DFT results

Task: estimate the DFT-r2SCAN result for NaCaLuF6 (P3).
Answer: lattice constant a 5.930 Å, lattice constant c 3.494 Å, density 5.495 g/cm³ and mean distance to the nearest neighbour 2.274 Å

Task: estimate the DFT-PBEsol result for AgZnAsS<sub>4</sub> (I-4).
Answer: energy of formation -0.26 eV/atom

Q: What does AM05 give for manganese osmium silicide (MnOsSi<sub>4</sub>) (P4/mmm)?
A: The density of states within about 0.4 eV of the Fermi level is 0.390 states/eV per atom.

Q: What does DFT-HSE06 give for half-Heusler TaIrGe (cell parameters taken from TaIrSi)?
A: The calculated smallest direct gap is 2.473 eV.

Q: What does DFT-r2SCAN give for Sr<sub>3</sub>SSe<sub>2</sub> (P-3m1) (P = 0.5 GPa)?
A: The lowest optical phonon at the zone centre (negative if imaginary) is 81.29 cm⁻¹, the mean electronic relative permittivity is 4.578, the long-wavelength refractive index (mean over directions) is 2.140 and the birefringence (extraordinary less ordinary index) is -0.003.

Task: estimate the DFT-PBEsol result for tin lead oxide (Sn<sub>7</sub>PbO<sub>12</sub>) (P1).
Answer: mean electron mass 0.91 m_e

Task: estimate the DFT-HSE06 result for Ba<sub>2</sub>Mg<sub>3</sub>In intermetallic (R-3m).
Answer: calculated band gap 0.00 eV

Q: What does WC give for Hf2V3Ni (R-3m)?
A: The density of states within about 0.2 eV of the Fermi level is 0.970 states/eV per atom.

Task: estimate the PBEsol+SOC result for Na<sub>3</sub>Li<sub>3</sub>TePo<sub>2</sub> (Imm2) (under uniaxial strain of +1.5% in the [001] direction).
Answer: calculated band gap 1.11 eV

Task: estimate the PET-OMAD-S (machine-learned potential) result for Mg<sub>2</sub>Pd<sub>2</sub>Al intermetallic (Immm) (under uniaxial strain of +1.5% in the [001] direction).
Answer: lowest optical phonon at the zone centre (negative if imaginary) 70.26 cm⁻¹

Task: estimate the TPSS result for HgNi intermetallic (Pm-3m) ((001) plane strained biaxially by -2.25%).
Answer: density of states within about 0.2 eV of the Fermi level 0.596 states/eV per atom and mean Fermi velocity 5.445 10⁵ m/s

Task: estimate the DFT-PBEsol result for calcium magnesium antimonide (CaMg<sub>2</sub>Sb<sub>2</sub>) (P-3m1).
Answer: lattice constant a 4.643 Å, lattice constant c 7.460 Å, density 3.960 g/cm³, mean distance to the nearest neighbour 2.920 Å, shortest distance from Mg to its first shell of neighbours 2.843 Å and longest distance from Mg to its first shell of neighbours 2.912 Å
When CaMg2Sb2 (P-3m1) is measured, a = 4.66, c = 7.58 Å (CaAl2Si2 type, trigonal, literature diffraction) and the density is 3.95 g/cm³ (Al2CaSi2 type, direct density measurement).

Task: estimate the DFT-r2SCAN result for Cs3TeO4F (P-43m).
Answer: lowest optical phonon at the zone centre (negative if imaginary) 23.33 cm⁻¹

Q: What does DFT-PBEsol give for Mg3Cu2ZnSi2 (P3m1) (on the lattice of Mg3Ir2ZnSi2)?
A: The density of states within about 0.2 eV of the Fermi level is 0.302 states/eV per atom.

Task: estimate the DFT-r2SCAN result for cadmium copper zinc oxide (CdCu<sub>2</sub>ZnO<sub>4</sub>) (P-42m).
Answer: energy of formation -0.97 eV/atom

Q: What does PET-OMat-S (machine-learned potential) give for Hf<sub>4</sub>IrAu intermetallic (P4/mmm) (under uniaxial strain of +2% in the [001] direction)?
A: The lowest optical phonon at the zone centre (negative if imaginary) is 60.86 cm⁻¹.